DFT results

r2SCAN run on ScZrSn (P4/nmm) finished: 5p-projected electron count per Sn site in the occupied bands = 3.4, DOS-weighted average of E − E_F over occupied Sn 5p states = -2.31 eV
r2SCAN run on ZrFe2SiP (I4mm) finished: ρλ product along the least favorable axis = 28.4 ×10⁻¹⁶ Ω m²
r2SCAN run on C15 HfMo2 finished: real permittivity ε′ at 633 nm = 2.4, imaginary part of the dielectric constant at a wavelength of 633 nm = 41
r2SCAN run on Zr3InN (R-3c) finished: cell volume per atom = 18.3 Å³/atom
r2SCAN+rVV10 run on C8H8O2S2 (P-1) finished: calculated lowest direct bandgap = 1.35 eV
r2SCAN run on pyrochlore Hg2Os2O7 finished: bulk modulus divided by modulus of rigidity = 2.22, longitudinal sound velocity v_L = 5.30 km/s, transverse acoustic velocity = 2.81 km/s, average speed of sound = 3.14 km/s, Debye temperature = 405 K, theoretical minimum κ_L = 1.1 W/(m·K); vs observed: Debye temperature 270 K (from the low-temperature heat capacity, on an aggregate of small crystals)
HSE06 run on Pu3Br7F (Cm) finished: calculated bandgap = 0.18 eV
r2SCAN run on Ca3Pd7Au2 (R-3m) finished: ρλ product along the least favorable axis = 22.1 ×10⁻¹⁶ Ω m²
r2SCAN+rVV10 run on LiAcI4 (C2/m) finished: hole effective mass at 4° from the a axis = 0.58 m₀, hole mass 4° off the ab-plane normal = 3.7 m₀, m_h* (∥ b) = 9.3 m₀
r2SCAN run on Y3Al2 (P4/mbm) finished: λ_dip (reflectance) = 450 nm, dip reflectivity R_dip = 36 %
r2SCAN run on CeCoGa (C2/m) finished: cell volume per atom = 18.1 Å³/atom
r2SCAN+rVV10 run on Tl4U3PuSe8 (R-3m) finished: mean Bader basin volume V_Bader of Tl = 31.3 Å³, mean Bader basin volume V_Bader of U = 22.5 Å³, mean Bader basin volume V_Bader of Pu = 22.1 Å³, mean Bader basin volume V_Bader of Se = 33.1 Å³